DFT results

crystal; symmetry; system; functional; average volume per atom [Å³/atom]; experimental value
wurtzite MgTe; P63mc; +2% uniaxial strain along [1-100]; DFT-PBEsol; 34; unstrained MgTe (P63mc): volume = 32.42 Å³/atom (diffraction)